DFT results

According to DFT (r2SCAN), HfZnCs2S4 (Fddd) has a volume of 32.9 Å³ per atom. At the DFT (r2SCAN) level, Tc3PaB2 (P6/mmm) shows a magnetic moment of 0.00 μB per atom. At the DFT (r2SCAN) level, RhSc2Y (Pnma) shows a volume of 23.3 Å³ per atom. According to r2SCAN+U (on a learned potential's structures, which DFT didn't relax again where its forces were small, with any size correction from that potential's own relaxations), NiMgSiO4 (Imma) (remark: here with no correction for the supercell's size) has a migration barrier for O by vacancies along the easiest path of 2.21 eV. At the DFT-PBEsol level, the (11-22) surface plane of BeNi2Ta (P63/mmc) (NM calculation) shows a surface energy of 2.91 J/m². At the DFT (r2SCAN) level, RbSm2CuS4 (Cmcm) (remark: 4f levels left out) shows a calculated band gap of 1.13 eV. According to the study of a defect (r2SCAN+rVV10, against HSE06's band edges), H_i in NdTlS2 (R-3m) has a defect's formation energy in mid-gap, under the growth that favours it of 1.49 eV and a formation energy of interstitial H⁺ at the valence-band top of 0.91 eV. At the r2SCAN+rVV10 level, orthorhombic ZnGeN2 (Pna21) shows a volume of 11.3 Å³ per atom. In experiments on it, the volume is 11.40 Å³/atom (diffraction). According to r2SCANh, ordered LaGa0.125Al0.875O3 (Pm-3m) has a formation energy of -3.56 eV per atom. According to DFT (r2SCAN), Sr7Ru12O36(O2)2 (C2/m) has a volume of 14.1 Å³ per atom. According to DFT (r2SCAN), the (11-20) surface plane of Lu3As5O12 (R3) (remark: may be polar) has a surface energy of 0.77 J/m². At the HSEsol level, Cu3PSe4 (I-42m) shows a formation energy of -0.28 eV per atom.